Hf3SiN4 in Pm-3m, #221; PET-OMat-S (machine-learned potential) (remark: without LO-TO splitting); ω_max(Γ) 510 cm^-1
Al2PAs in I-42d; PET-OMAD-S (machine-learned potential) (remark: without LO-TO splitting); ω_max(Γ) 419 cm^-1
NiAs-type platinum monobismuthide; PET-OMAD-S (machine-learned potential) (remark: without LO-TO splitting); ω_max(Γ) 167 cm^-1
L21 TaNi2Ga; PET-OMAD-S (machine-learned potential) (remark: without LO-TO splitting); ω_max(Γ) 198 cm^-1
Li2AuSn in F-43m, #216, P = 4 GPa; PET-OMAD-S (machine-learned potential) (remark: without LO-TO splitting); ω_max(Γ) 372 cm^-1
ZrVN in P4/nmm, #129; PET-OMAD-S (machine-learned potential) (remark: without LO-TO splitting); ω_max(Γ) 516 cm^-1
zinc silicon nitride (ZnSiN2) in R3m, #160; PBE+D3(BJ) (remark: without LO-TO splitting); ω_max(Γ) 1005 cm^-1
SrP in P-62m, #189; PET-OMAD-S (machine-learned potential) (remark: without LO-TO splitting); ω_max(Γ) 418 cm^-1
NiCoSi2 in P4/mmm, on the lattice of RuCoSi2; PBEsol (remark: without LO-TO splitting); ω_max(Γ) 353 cm^-1
NaCl-type lanthanum monoarsenide; PET-MAD-S 1.6 (machine-learned potential) (remark: without LO-TO splitting); ω_max(Γ) 135 cm^-1
macedonite (lead(II) titanate), P = 15 GPa; PBEsol (remark: without LO-TO splitting); ω_max(Γ) 607 cm^-1 [observed: PbTiO3 (tetragonal perovskite, P4mm) at ambient pressure: highest zone-centre phonon = 626.8 cm⁻¹ (ceramic, 300 K, unpolarised Raman)]
B3N2P in I-4m2, #119; PBEsol (remark: without LO-TO splitting); ω_max(Γ) 1036 cm^-1